According to DFT-r2SCAN, the (010) surface plane of PbBrI (space group Pnma) (11.2 Å film) has a calculated smallest direct gap of 3.006 eV.
At the HISS+SOC level, Cs3IrH6 (space group Fm-3m) shows a calculated smallest direct gap of 4.316 eV.
At the DFT-PBEsol level, a (010)-cut slab of SrYAuSe3 (strontium yttrium gold selenide) (about 8 Å thick (on the ordered crystal's own axes), with S for the outermost Se) shows a calculated smallest direct gap of 2.053 eV.
At the DFT-HSE06 level, monoclinic Y2O3 (space group C2/m) shows a calculated smallest direct gap of 5.841 eV. Experimentally, Y2O3 (bixbyite, Ia-3) has a band gap of 5.5 eV.
According to r²SCAN+D3(BJ)+SOC, a 2D sheet of CuAlTe2 (copper aluminum telluride) (space group Pm) (3 layers) has a calculated smallest direct gap of 1.118 eV. In experiments on bulk CuAlTe2 (I-42d), the band gap is 2.06 eV (approximate).
According to r²SCAN+D4, the (10-10) surface of MgZn2F6 (space group P-31m) (13.3 Å film) has a calculated smallest direct gap of 5.285 eV.
At the HSE12 level, the (11-20) surface plane of ordered AlAs0.5Sb0.5 (space group P3m1) (10.4 Å film) shows a calculated smallest direct gap of 2.063 eV.
According to DFT-HSE06, the (100) surface plane of Sr4BiTe2Br (space group I4/mmm) (16.4 Å film) has a calculated smallest direct gap of 1.659 eV.
According to r²SCAN+D3(BJ), the (11-20) surface plane of Cd2In2O5 (cadmium indium oxide) (space group R3m) (7.1 Å film) has a calculated smallest direct gap of 1.032 eV.
At the DFT-r2SCAN level, the (010) surface plane of ordered Cd0.8Hg0.2S0.8Se0.2 (space group Cm) (4.2 Å film) shows a calculated smallest direct gap of 2.199 eV.
According to DFT-r2SCAN, Na4InBr5 (sodium indium bromide) (space group I4/m) has a calculated smallest direct gap of 2.950 eV.
According to DFT-HSE06, the (100) surface of Ba4SnF10 (space group I4/m) (9.6 Å film) has a calculated smallest direct gap of 3.709 eV.
At the HSE06+D3 level, a 2D sheet of InBiS (indium bismuth sulfide) (space group C2/m) (5 layers) shows a calculated smallest direct gap of 1.297 eV.
At the HISS level, ordered Ga0.2Al0.8P0.2Sb0.8 (space group Imm2) shows a calculated smallest direct gap of 1.415 eV and a hole mass (harmonic mean over directions) of 0.307 m_e.
At the r²SCAN+rVV10 level, Pb4CdSTe4 (space group R-3m) shows a calculated smallest direct gap of 0.957 eV.
At the DFT-PBEsol level, the (010) surface plane of ordered Si0.5Ge0.25Sn0.25 (space group Fmm2) (9.7 Å film, hydrogen-capped) shows a calculated smallest direct gap of 0.728 eV.